{"formula": "β-silicon carbide", "case": "+2% (111) biaxial strain, out-of-plane dimension fixed", "xc": "PBEsol", "remark": "without LO-TO splitting", "highest zone-center phonon [cm⁻¹]": 769, "measured": "unstrained SiC (3C (zinc blende), F-43m): highest zone-centre phonon = 797.5 cm⁻¹ (292 K, FTIR reflectance)"}
{"formula": "tetragonal In₄PAsSb₂", "sg": "I4̄", "xc": "MACE-MPA-0 (machine-learned potential)", "remark": "without LO-TO splitting", "highest zone-center phonon [cm⁻¹]": 290}
{"formula": "cubic Ag₃Ta", "sg": "Pm3̄m", "xc": "PBE", "remark": "without LO-TO splitting", "highest zone-center phonon [cm⁻¹]": 129}
{"formula": "Sr3Zr2S4Te3", "sg": "I4mm", "xc": "MACE-MPA-0 (machine-learned potential)", "remark": "without LO-TO splitting", "highest zone-center phonon [cm⁻¹]": 396}
{"formula": "Zr2N2O", "sg": "P21/m", "case": "-1.5% biaxial strain in the (001) plane", "xc": "PET-MAD-S 1.6 (machine-learned potential)", "remark": "without LO-TO splitting", "highest zone-center phonon [cm⁻¹]": 682}
{"formula": "TaW", "sg": "Cmmm", "case": "-1.5% uniaxial strain along [010]", "xc": "PBEsol", "remark": "without LO-TO splitting", "highest zone-center phonon [cm⁻¹]": 199}
{"formula": "TiTaAl6", "sg": "P4/mmm", "xc": "EAM (force field)", "remark": "without LO-TO splitting", "highest zone-center phonon [cm⁻¹]": 290}
{"formula": "famatinite AlGa₃As₄", "case": "under biaxial strain of +1.5% in the (100) plane", "xc": "r²SCAN", "remark": "without LO-TO splitting", "highest zone-center phonon [cm⁻¹]": 356}
{"formula": "half-Heusler TiPtGe", "sg": "F-43m", "case": "+2.4% uniaxial strain along [001]", "xc": "PBEsol", "remark": "without LO-TO splitting", "highest zone-center phonon [cm⁻¹]": 249}
{"formula": "rhombohedral Al₈BGe₅", "sg": "R3̄m", "xc": "PET-OMat-S (machine-learned potential)", "remark": "without LO-TO splitting", "highest zone-center phonon [cm⁻¹]": 345}
{"formula": "β-Sn", "sg": "I41/amd", "xc": "PET-OMat-S (machine-learned potential)", "remark": "without LO-TO splitting", "highest zone-center phonon [cm⁻¹]": 114, "measured": "highest zone-centre phonon = 126.6 cm⁻¹ (β-Sn, Γ5 mode, zero-pressure value of fit to pressure data, Raman spectroscopy)"}
{"formula": "TiNiSi", "sg": "P-62m", "xc": "SevenNet-0 (machine-learned potential)", "remark": "without LO-TO splitting", "highest zone-center phonon [cm⁻¹]": 392}
{"formula": "InGaNAs", "sg": "R3m", "xc": "SevenNet-0 (machine-learned potential)", "remark": "without LO-TO splitting", "highest zone-center phonon [cm⁻¹]": 413}
{"formula": "orthorhombic Ge₂BiIn₃Se₈", "sg": "C222", "xc": "PET-OMAD-S (machine-learned potential)", "remark": "without LO-TO splitting", "highest zone-center phonon [cm⁻¹]": 206}
{"formula": "orthorhombic InAuNiZr₂", "sg": "Cmmm", "xc": "PET-OMat-S (machine-learned potential)", "remark": "without LO-TO splitting", "highest zone-center phonon [cm⁻¹]": 242}
{"formula": "2H-tungsten diselenide", "sg": "P6₃/mmc", "case": "-1.2% axial strain in the [0001] direction", "xc": "PBE+D3(BJ)", "remark": "without LO-TO splitting", "highest zone-center phonon [cm⁻¹]": 307, "measured": "unstrained WSe2 (P63/mmc): highest zone-centre phonon = 310 cm⁻¹ (resonant Raman scattering)"}